C66: theory against experiment

α-Ti (P63/mmc)
- measured: 35.2 GPa (hexagonal, single crystal, 298 K)
- measured: 35 GPa (hcp)
- calculated, BLYP: 44.8 GPa
- calculated, LAK: 52.1 GPa
- calculated, vdW-DF3-opt2: 48.3 GPa
- calculated, r2SCAN0: 82.4 GPa
- calculated, r2SCAN: 51.4 GPa
- calculated, LDA: 47.3 GPa
- calculated, PBE: 47.7 GPa
- calculated, PBE0: 82.7 GPa

Ba2TiSi2O8 (P4bm)
- measured: 59 GPa (fresnoite, 298 K, constant electric field)
- measured: 69.4 GPa (fresnoite, 298 K)
- calculated, r2SCAN: 71.5 GPa

wurtzite BeO (P63mc)
- measured: 152 GPa (single crystal)
- measured: 167 GPa (from X-ray data)
- calculated, PBE+D3: 160 GPa
- calculated, r2SCAN: 168 GPa
- calculated, PBE: 156 GPa
- calculated, r2SCAN+D4: 171 GPa
- calculated, PBEsol: 156 GPa
- calculated, PBE0: 168 GPa
- calculated, vdW-DF2: 163 GPa
- calculated, HSE06: 168 GPa

wulfenite (PbMoO4) (I41/a)
- measured: 33.7 GPa (single crystal)
- measured: 34.8 GPa (single crystal)
- measured: 35.4 GPa (experiment of Gabrielyan 1975)
- calculated, AM05: 35.8 GPa
- calculated, PBEsol: 40.2 GPa
- calculated, SCAN: 41.4 GPa
- calculated, PBE0: 34.2 GPa
- calculated, BEEF-vdW: 30.9 GPa
- calculated, HSE06: 33.6 GPa
- calculated, LDA: 47.1 GPa
- calculated, PBE: 31.9 GPa